First-principles data

Ca2Mn3AgGe4 in C222
functional: r2SCAN
ΔH_f: -0.42 eV atom⁻¹

Ti6Ga2C in No. 123
functional: PBEsol
min. optical phonon freq. at Γ (imag. as negative): 139.0 cm-1

Ba2TaSnO6 in No. 123, under uniaxial strain of +0.75% in the [110] direction
functional: PBEsol
min. optical phonon freq. at Γ (imag. as negative): -50.21 cm-1

InGaBr6 in No. 5
functional: optB86b-vdW
remark: doubtful: it includes the strain energy of another functional's geometry
ΔH_f: -1.07 eV atom⁻¹

Ga7N3SbAs3 in No. 146
functional: LDA
remark: doubtful: it includes the strain energy of another functional's geometry
excess enthalpy over a mechanical mixture of R3 Ga7N3As4 and R3 Ga7N3Sb4: 14.31 meV per atom

Rb3KPo2 in No. 115
functional: PET-MAD-S 1.6 (machine-learned potential)
polycrystalline transverse sound velocity: 1.333 km s⁻¹
Debye temperature Θ_D from the average sound velocity: 117.4 K

Sr2ZnO2Br2 in No. 12
functional: HSE06
calculated smallest direct gap: 5.162 eV

SrPt5 in P6/mmm, +2.4% biaxial strain in the (10-10) plane
functional: PBEsol
min. optical phonon freq. at Γ (imag. as negative): 55.31 cm-1

In2Sb2S3Se3 in No. 160, biaxially strained by +1% in the (0001) plane
functional: PET-OMat-S+D3(BJ) (machine-learned potential)
volume: 24.5 A^3/atom

Ga2AlBAs4 in No. 160
functional: PET-MAD-S 1.6 (machine-learned potential)
ΔH_f: -0.26 eV atom⁻¹

Tc2As3P5 in No. 1
functional: PBEsol+DMFT
calculated band gap: 0.20 eV

AlB2N3 in No. 186, biaxially strained by -1% in the (0001) plane
functional: PET-OMat-S (machine-learned potential)
volume: 7.4 A^3/atom

SrAl2P2 in No. 166, in the SrIn2P2 lattice
functional: r2SCAN
remark: without LO-TO splitting
highest optical phonon frequency at Γ: 389 cm-1

BaSrZn2 in No. 123
functional: PBEsol
min. optical phonon freq. at Γ (imag. as negative): 67.64 cm-1
basal-plane ρ_e-ph at 300 K: 23.86 μΩ·cm
ρ_c (phonon-limited, 300 K): 36.97 μΩ·cm
λ_e-ph: 0.418
300 K electron mean free path: 6.210 nm

Pt2CuLi in No. 225
functional: HSEsol
volume: 12.7 A^3/atom

Al2Si2TeS in No. 10
functional: HSE06
calculated band gap: 1.65 eV

Cu3Au-type VPt3, under uniaxial strain of -3% in the [001] direction
functional: HISS
volume: 14.7 A^3/atom
experimental value: unstrained VPt3 (Pm-3m): volume 14.59 Å³/atom (diffraction)

Ti2WCu in No. 123
functional: PBEsol
volume: 14.8 A^3/atom

BaRuCdH6 in No. 8
functional: DD-PBE0
calculated band gap: 2.17 eV

BaLaZn2Sb2 in P-3m1
functional: PBEsol
in-plane ρ_0 × λ (⊥ c): 22.34 10⁻¹⁶ Ω m²
VRH Poisson's ratio: 0.216
speed of sound (longitudinal, polycrystalline): 3.891 km s⁻¹
polycrystalline transverse sound velocity: 2.341 km s⁻¹
Debye temperature Θ_D from the average sound velocity: 255.9 K

ScRu3C in No. 221
functional: PBEsol
intrinsic resistivity at 300 K: 17.6 μΩ·cm

Si3Ge4 in No. 166
functional: r2SCAN
remark: without LO-TO splitting
highest optical phonon frequency at Γ: 474 cm-1

Pd2AuCu3 in No. 123
functional: r2SCAN+SOC
volume: 13.6 A^3/atom

SrGeF6 in No. 166
functional: PET-MAD-S 1.6+D3(BJ) (machine-learned potential)
modulus of rigidity (Hill average): 28.37 GPa
Hill-averaged Young's modulus: 74.91 GPa
stiffness matrix element C11: 101.9 GPa
stiffness matrix element C12: 61.54 GPa
stiffness matrix element C13: 36.79 GPa
stiffness matrix element C33: 152.7 GPa

MgGa2TiO6 in No. 146
functional: r2SCAN
calculated smallest direct gap: 3.899 eV

CaCdHf2O6 in Imm2
functional: MS0
ΔH_f: -3.12 eV atom⁻¹

AgCuAl2O4 in No. 187, biaxially strained by -2.4% in the (0001) plane
functional: r2SCAN
static ε_r: 9.8

PbNbP2O8 in No. 12
functional: SevenNet-0 (machine-learned potential)
volume: 14.5 A^3/atom

Cs2PbI4 in No. 12
functional: r2SCAN
directionally averaged hole effective mass (harmonic mean): 1.597 m0

NbNi6Ga in No. 187
functional: PBEsol
bulk modulus B: 221 GPa

Sc3C in No. 167
functional: LDA
volume: 17.9 A^3/atom

N in P63/mmc, +1.5% uniaxial strain along [11-20]
functional: BEEF-vdW
E_strain: -0.016 meV per atom
uniaxial stress (tension positive): 0.059 GPa